Computed values

Calculations on Mn2BaSi2 (I4/mmm, #139) with HSE12 (remark: doubtful: it relaxed to a cell whose proportions differ from the given one's by over 8%) yield a calculated electronic band gap of 0.00 eV.

With PET-OMat-S (machine-learned potential), we obtain for FeSn8 (P-62m) an elastic stiffness constant C11 of 39.92 GPa, an elastic stiffness constant C12 of 69.96 GPa, an elastic stiffness constant C13 of 41.59 GPa, an elastic stiffness constant C33 of 66.58 GPa and an elastic stiffness constant C44 of 17.14 GPa.

Calculations on NaTaO2 (P63/mmc) with DFT-LDA yield a lowest zone-centre optic mode frequency (negative when imaginary) of 61.58 cm⁻¹.

Calculations on Cr2S3Se (P3m1, #156) ((0001)-plane biaxial strain: +1%) with r2SCAN+D3(BJ) yield a unit-cell parameter a of 3.104 Å, a c of 12.28 Å, a density of 4.522 g/cc, an average nearest-neighbor distance of 2.310 Å, a shortest Cr nearest-neighbour distance of 2.283 Å and a first-shell Cr bond distance (max.) of 2.401 Å.

With PBEsol+DMFT, we obtain for Pt4RhNi3 (I4/mmm, #139) a maximum dynamically screened moment of a d shell in the paramagnetic state of 0.413 Bohr magnetons, a maximum instantaneous local moment of a d shell of 1.269 Bohr magnetons and a ratio of the quasiparticle effective mass to the band mass of 1.666.

In experiments on As2S3 (phase not stated), the smallest direct gap is 2.9 eV (single crystal, 10 K, strong direct-transition edge, optical absorption). With PBE0, we obtain for orpiment (As2S3) (P21/c) a calculated direct gap Eg,dir of 3.712 eV.

With PET-OMat-S (machine-learned potential), we obtain for Cu4PtCo3 (P2/m, #10) a lowest zone-centre optic mode frequency (negative when imaginary) of 94.71 cm⁻¹.

With PET-MAD-S 1.6 (machine-learned potential), we obtain for Mo3NbHf2 (R-3m, #166) (remark: without LO-TO splitting) an ω_max(Γ) of 286 cm⁻¹.

With DFT (PBEsol), we obtain for In4P2BiSb (Pm, #6) (Pm ordering, 83% unlike pairs) a formation enthalpy of -0.04 eV atom⁻¹.

With r2SCAN meta-GGA, we obtain for Cd2Zn2STe3 (R3m) a bulk modulus K of 47 GPa.

Calculations on Ni2SrO6 (P-31m, #162) with PBEsol+DMFT yield a calculated electronic band gap of 0.00 eV.

With DFT-LDA, we obtain for Sn2TiSc3N2 (P3m1, #156) (biaxially strained by +1.6% in the (0001) plane, cell otherwise fixed) a D(E) averaged from about 0.2 eV below to about 0.2 eV above EF of 0.430 states/eV per atom.

Calculations on SnCaTeO6 (P312, #149) with SG4 yield a mean atomic volume of 13.5 A^3/atom.

Calculations on SnAuSb (F-43m, #216) with DFT (PBEsol) yield a formation enthalpy of -0.08 eV atom⁻¹.

In experiments on CB4Cl6O (R3m) at ambient pressure, the volume is 22.69 Å³/atom (292 K, diffraction). With optB88-vdW, we obtain for CB4Cl6O (R3m) (at 1.5 GPa) a mean atomic volume of 19.0 A^3/atom.

With SOGGA11, we obtain for Al3Cr (I4/mmm, #139) (uniaxial strain ε = +2% along [001]) (remark: not the ground state) a magnetic moment per atom of 0.46 μB/atom.

Calculations on C10H14O4Pd (P-1, #2) with r2SCAN+rVV10 yield a mean atomic volume of 8.8 A^3/atom.

With DFT (PBEsol), we obtain for SbAl3N2P2 (P3m1, #156) a formation enthalpy of -0.46 eV atom⁻¹.

With HSE06 hybrid DFT, we obtain for CdSiS (P3m1, #156) a calculated direct gap Eg,dir of 0.916 eV.

With DFT-LDA, we obtain for 1T-TaS2 (uniaxial [11-20] strain of -2.25%, laterally clamped) a D(E) averaged from about 0.2 eV below to about 0.2 eV above EF of 0.452 states/eV per atom and a mean Fermi velocity ⟨vF⟩ of 5.803 10⁵ m/s.

Calculations on Rb2MgCdF6 (Fm-3m) (+2% biaxial strain in the (001) plane) with r2SCAN meta-GGA yield an effective mass of electrons of 0.55 m0.

Calculations on Ti3Ba4O10 (I4/mmm, #139) (keeping the Ba4Ge3O10 lattice) with HSE06 hybrid DFT yield a calculated direct gap Eg,dir of 3.384 eV.

In experiments on ReMnSr2O6 (double perovskite, P21/c), the saturation moment per atom is 0.28 μB (4.2 K, at 5 T). Calculations on ReMnSr2O6 (Fm-3m, #225) with DFT (PBEsol) (remark: doubtful) yield a magnetic moment per atom of 0.15 μB/atom.

Calculations on Cr8TiTaHf2 (P-4m2, #115) with AM05 yield a formation enthalpy of -0.11 eV atom⁻¹.